First-principles data

LaRb2ClF4 (space group P4/mmm, no. 123) was studied in DFT-r2SCAN, where its ΔEf equals -3.54 eV atom⁻¹.

BeIrTa (space group Pnma, no. 62) was studied in DFT-PBE, where its ΔEf equals -0.57 eV atom⁻¹.

CrVO4 (space group C2/m) was studied in r2SCAN+U, where its ΔEf equals -2.32 eV atom⁻¹.

O (space group C2/m) was studied in r2SCAN+D4, where its ΔEf equals 0.10 eV atom⁻¹.

Within r2SCAN+U, La2NiMnO6 (space group Fm-3m) is found to have a ΔEf of -2.81 eV atom⁻¹.

CaBr2F8 (space group P4/mcc, no. 124) was studied in DFT-r2SCAN, where its ΔEf equals -1.83 eV atom⁻¹.

InAgLi2 (space group F-43m, no. 216) was studied in DFT-PBE, where its ΔEf equals -0.30 eV atom⁻¹.

CsBaInTe3 (space group Cmcm) was studied in DFT-r2SCAN, where its ΔEf equals -1.29 eV atom⁻¹.

WTa2BC (space group Cmcm, no. 63) was studied in DFT-r2SCAN, where its ΔEf equals -0.56 eV atom⁻¹.

Within r2SCAN+rVV10, W2Cu3Cl9 (space group P1, no. 1) is found to have a ΔEf of -0.82 eV atom⁻¹.

Within DFT-r2SCAN, Pt2U (space group Cmcm, no. 63) is found to have a ΔEf of -0.92 eV atom⁻¹.

Within DFT-HSE06, BaB2O4 (space group R3c) is found to have a ΔEf of -2.80 eV atom⁻¹.

Pt4CaB4 (space group P42/n, no. 86) was studied in DFT-r2SCAN, where its ΔEf equals -0.44 eV atom⁻¹.

Within r2SCAN+rVV10, Be4OF6 (space group R3) is found to have a ΔEf of -3.38 eV atom⁻¹.

Rb3I2 (space group R-3m, no. 166) was studied in optB86b-vdW, where its ΔEf equals -1.20 eV atom⁻¹.

BaRaTe2 (space group R-3m, no. 166) was studied in r2SCAN+rVV10, where its ΔEf equals -2.05 eV atom⁻¹.

Ga4Ti3 (space group I4/mmm, no. 139) was studied in DFT-PBEsol, where its ΔEf equals -0.46 eV atom⁻¹.

Mn4PbO5 (space group R-3m, no. 166) was studied in r2SCAN+U, where its ΔEf equals -1.73 eV atom⁻¹.

NpNa4O5 (space group I4/m, no. 87) was studied in DFT-r2SCAN, where its ΔEf equals -2.44 eV atom⁻¹. Measurements on it find a formation enthalpy of -2300 kJ/mol (298.15 K, solution calorimetry).

2H-barium manganese trioxide (space group P63/mmc, no. 194) was studied in r2SCAN+U, where its ΔEf equals -2.54 eV atom⁻¹.

Within r2SCAN+rVV10, TaTi2Te6 (space group P-31m, no. 162) is found to have a ΔEf of -0.68 eV atom⁻¹.

Within DFT-r2SCAN, K2ScH4 (space group I4/mmm) is found to have a ΔEf of -0.34 eV atom⁻¹.

PbY3B (space group Pm-3m, no. 221) was studied in DFT-r2SCAN, where its ΔEf equals -0.56 eV atom⁻¹.

Within r2SCAN+U, CoK2O3 (space group Imm2, no. 44) is found to have a ΔEf of -1.30 eV atom⁻¹.